F5 Ga1 Ni1 (space group Immm)
functional: DFT (r2SCAN)
volume per atom: 12.3 Å^3/atom

Au1 In1 Pd4 (space group Cmmm)
functional: PET-OMat-S (machine-learned potential)
remark: without LO-TO splitting
highest-frequency Γ mode without LO–TO splitting: 180 1/cm

Ba4 Si1 Sn8 Tl1 Zn6 (space group I-42m)
functional: PET-OMat-S (machine-learned potential)
bulk modulus K: 40 GPa

Pb2FeWO6 (space group Fm-3m)
functional: TASK
density of states within about 0.2 eV of the Fermi energy: 0.190 states/eV per atom
spin polarization P close to the Fermi level: -100 %
largest single-site spin moment (m_max): 3.984 Bohr magnetons

C4H5N3Se (space group P-1), 1.5 GPa
functional: PET-OMat-S+D3(BJ) (machine-learned potential)
minimum optical phonon frequency ω_min at the Γ point (imaginary modes negative): 46.43 1/cm

Ni1 Pd1 Pt4 (space group Cmmm)
functional: SOGGA
density of states within about 0.2 eV of the Fermi energy: 1.307 states/eV per atom
spin polarization P close to the Fermi level: -16.56 %
largest single-site spin moment (m_max): 0.818 Bohr magnetons

Cs2ReCl6 (space group Fm-3m)
functional: SCAN
E_form: -1.63 eV/atom

Sb4 Te3 (space group R-3m)
functional: r2SCAN+D3(BJ)
volume per atom: 32.1 Å^3/atom
experiment: volume 31.50 Å³/atom (293 K, diffraction)

Ag3 S4 Tl1 Zr1 (space group P-43m)
functional: hybrid DFT (HSE06)
calculated E_g (direct): 3.493 eV
hole eff. mass (directional harmonic avg.): 0.810 m0

PtPdZnGa (space group P4mm)
functional: PET-OMAD-S (machine-learned potential)
volume per atom: 14.1 Å^3/atom

Au1 Cd2 Zn3 (space group R-3m)
functional: DFT (PBEsol)
density of states within about 0.2 eV of the Fermi energy: 0.248 states/eV per atom

Nb1 Pd12 Sb2 Zr1 (space group I4/mmm), +1.6% [100] uniaxial strain
functional: DFT (r2SCAN)
density of states within about 0.4 eV of the Fermi energy: 0.459 states/eV per atom
strain energy: 1.463 meV per atom
longitudinal stress in uniaxial tension (+) or compression (−): 1.913 GPa

C1 Mg1 Zr3 (space group Pm-3m)
functional: DFT (r2SCAN)
ν (Hill average): 0.210
aggregate compressional wave velocity V_P: 6.798 km/s
polycrystalline shear wave velocity: 4.120 km/s
Debye temperature from elastic constants: 504.3 K

LaNa3S3 (space group R-3)
functional: LDA (VWN)
hole eff. mass (directional harmonic avg.): 1.118 m0

K2 Nb1 O6 Ta1 (space group Cm)
functional: DD-r2SCANH
calculated bandgap energy: 4.20 eV
experiment: KTa0.5Nb0.5O3 (alloy): band gap 3.6 eV

Fe1 Ni1 (space group Pm-3m)
functional: hybrid DFT (HSE06)
remark: doubtful: it includes the strain energy of another functional's geometry
energy relative to the P42/mmc phase: 137.3 meV per atom

Mo1 Ru1 V6 (space group P4/mmm)
functional: RPA@r2SCAN
E_form: -0.18 eV/atom

Cd3HgS2Te2 (space group R3m)
functional: HISS+SOC
calculated bandgap energy: 0.49 eV

Al4 Ni5 W1 (space group P4/mmm)
functional: hybrid DFT (HSE06)
volume per atom: 11.9 Å^3/atom

C4 Cl6 Ge2 O4 Ru1 (space group P2_1/c), 4 GPa
functional: HSE06+D3
lattice parameter a: 7.874 Å
cell length b: 9.387 Å
c: 10.92 Å
ρ_calc: 3.050 g/cm³
avg. NN distance r_NN: 1.657 Å
shortest O nearest-neighbour distance: 1.128 Å
experiment: C4 Cl6 Ge2 O4 Ru1 (P21/c): b = 10.025 Å (X-ray diffraction, on the paper's own axes)

B2 Cr1 Mo1 (space group Amm2)
functional: DFT (r2SCAN)
density of states within about 0.2 eV of the Fermi energy: 0.529 states/eV per atom
Fermi-surface average of v_F: 4.362 10⁵ m/s

Bi1 Fe1 O4 (space group I4_1/a), 6 GPa
functional: HSE12
remark: doubtful: the result may owe much to the strain of another method's geometry
largest single-site spin moment (m_max): 3.167 Bohr magnetons

Al1 Sc1 Se4 Sr1 (space group P4/nbm)
functional: MACE-MPA-0 (machine-learned potential)
VRH shear modulus G: 9.98 GPa
VRH Young's modulus: 26.75 GPa
elastic constant C11: 40.05 GPa
elastic constant C12: 24.45 GPa
elastic constant C13: 12.54 GPa
elastic constant C33: 75.87 GPa

Al2 As3 In4 P3 (space group P3m1)
functional: DFT (PBEsol)
elastic constant C13: 37.10 GPa
elastic constant C33: 126.3 GPa
elastic constant C44: 28.13 GPa
ν (Hill average): 0.289
Vickers hardness H_V from an empirical formula: 4.920 GPa
aggregate compressional wave velocity V_P: 4.878 km/s